Computed values

1. PbFCl-type SrFI: PET-MAD-S 1.6 (machine-learned potential) (remark: doubtful: it relaxed to a cell whose proportions differ from the given one's by over 8%) atomic volume 27 A^3/atom
2. α-Tb, (0001) slab, 5.6 Å film: PBEsol electronic density of states near the Fermi level (within about 0.2 eV) 7.450 states/eV per atom, spin polarization near E$_F$ -76.85 %, largest single-site spin moment (m$_{max}$) 5.829 μB
3. ScVAlAs (space group Pmn2$_1$), (100) slab, 5.6 Å film: PBEsol E$_{vac}$ − E$_F$ 3.7 eV
4. Sc$_2$F$_3$Br$_3$ (space group R3), 2D sheet, 1 layer: PBE+D3(BJ) average distance from each atom to its closest neighbor 2.285 Å, out-of-plane distance between the outermost atoms 2.631 Å, lattice parameter a 6.179 Å
5. MgZnSSe (space group P3m1): HSE06@PBE calculated band gap 2.9 eV
6. Ca$_2$SbBr (space group P$\bar{6}$m2), (11$\bar{2}$0) slab, 7.9 Å film: HSE06@PBE electron affinity 2.4 eV
7. KNaPdH$_4$ (space group I$\bar{4}$m2): PBEsol atomic volume 16 A^3/atom
8. Cs3RbH4 (space group Pm-3m): PBEsol formation energy from the elements -0.2 eV/atom
9. CsCl-type CsI (space group Pm-3m), neutral I vacancy, 32-atom cell: r2SCANh calculated max. energy gap near E$_F$ 3.629 eV, calculated electronic gap between occupied and empty levels 0.661 eV, net spin magnetic moment per cell 1 μB, largest single-site spin moment (m$_{max}$) 0.006 μB [experimental value: undoped CsI (Pm-3m): optical gap = 5.88 eV (9 K, three-photon spectroscopy)]
10. GeSe, 2D sheet: revPBE electron affinity 3.2 eV
11. MgZnTe$_2$ (space group R3m), (11$\bar{2}$0) slab, 4.4 Å film: HSEsol ionization energy 6.2 eV
12. TiHf$_2$NbO$_8$ (space group Pmmm): rSCAN (remark: doubtful: it includes the strain energy of another functional's geometry) formation energy from the elements -3.5 eV/atom
13. YHfZrTi (space group Cm): PW91 (remark: doubtful: it includes the strain energy of another functional's geometry) enthalpy of mixing ΔH$_{mix}$ from the Pmm2 end members YHfZr$_2$ and YHfTi$_2$ -1.131 meV per atom
14. Al5As2Sb3 (space group I-4m2), (100) surface, 8.5 Å film: LAK (remark: doubtful: it includes the strain energy of another functional's geometry) γ$_{surf}$ 0.7 J/m^2
15. MgCdZnO$_3$ (space group P3m1): SevenNet-0 (machine-learned potential) B$_0$ 158 GPa
16. In$_2$AlN$_2$P (space group Cm): vdW-DF-cx calculated electronic gap between occupied and empty levels 0.066 eV